DFT results

Crystal  Space group  Functional  Remark  Result  measured
U2Co3Al  P63/mmc  GGA-PBE  -  largest atomic moment 0.19 μB; magnetisation 0.05 T; size of the spin polarisation at Fermi level 11 %; lead of parallel spins over the best other order 0.0 meV per magnetic atom  -
Cu2MnO4  P21  r²SCAN  -  largest atomic moment 2.51 μB; magnetisation 0.00 T; lead of parallel spins over the best other order -2 meV per magnetic atom  -
Co3B  Pnma  r²SCAN  -  largest atomic moment 1.52 μB; magnetisation 1.34 T; size of the spin polarisation at Fermi level 62 %  ordered moment 1.116 μB (for Co, saturation magnetization), saturation moment per atom 0.84 μB (Fe3C type, bulk magnetic measurements)
K2CoI4  I-42m  r²SCAN  -  largest atomic moment 2.49 μB; magnetisation 0.09 T; lead of parallel spins over the best other order 0.0 meV per magnetic atom  -
KBaFe2O6  P4/mmm  r²SCAN  -  largest atomic moment 3.04 μB; magnetisation 0.80 T; size of the spin polarisation at Fermi level 43 %; lead of parallel spins over the best other order 76.9 meV per magnetic atom  -
KLiMn2O4  Pmn21  r2SCAN+U+rVV10  -  largest atomic moment 3.28 μB; magnetisation 0.00 T; lead of parallel spins over the best other order -64.2 meV per magnetic atom  -
Sr2MnWO6  P21/c  r2SCAN+U  -  largest atomic moment 4.20 μB; magnetisation 0.00 T; lead of parallel spins over the best other order -9 meV per magnetic atom  ordered moment 4.54 μB (for Mn, 2.4 K, neutron powder diffraction)
GdPd6Bi  Fm-3m  r²SCAN  the magnetic order is undecided  largest atomic moment 7.02 μB; magnetisation 0.60 T; size of the spin polarisation at Fermi level 8 %; lead of parallel spins over the best other order 1 meV per magnetic atom  -
MnOF2  Cmc21  r2SCAN+rVV10  the magnetic order is undecided  largest atomic moment 2.36 μB; magnetisation 0.82 T; lead of parallel spins over the best other order 0.0 meV per magnetic atom  -
alpha-MnMoO4  C2/m  r²SCAN  -  largest atomic moment 4.07 μB; magnetisation 0.00 T  -
MnTi3S6  R-3  r2SCAN+rVV10  -  largest atomic moment 4.00 μB; magnetisation 0.21 T; size of the spin polarisation at Fermi level 58 %; lead of parallel spins over the best other order 5 meV per magnetic atom  -
TiVO4  Cmmm  HSE06  -  largest atomic moment 0.82 μB; magnetisation 0.19 T; lead of parallel spins over the best other order 5 meV per magnetic atom  -
AgTaCl8  P2/c  r2SCAN+rVV10  -  largest atomic moment 0.60 μB; magnetisation 0.00 T; lead of parallel spins over the best other order -13 meV per magnetic atom  -
Lu2NpSc2Pt5  Cmcm  r²SCAN  -  largest atomic moment 3.50 μB; lead of parallel spins over the best other order -21 meV per magnetic atom  -
Ta2Co3Si  R-3m  r²SCAN  -  largest atomic moment 0.25 μB; magnetisation 0.18 T; size of the spin polarisation at Fermi level 16 %; lead of parallel spins over the best other order 8 meV per magnetic atom  -
Th3MnSb4N2  P4/nmm  r²SCAN  -  largest atomic moment 4.09 μB; magnetisation 0.00 T; size of the spin polarisation at Fermi level 0.0 %; lead of parallel spins over the best other order -309 meV per magnetic atom  -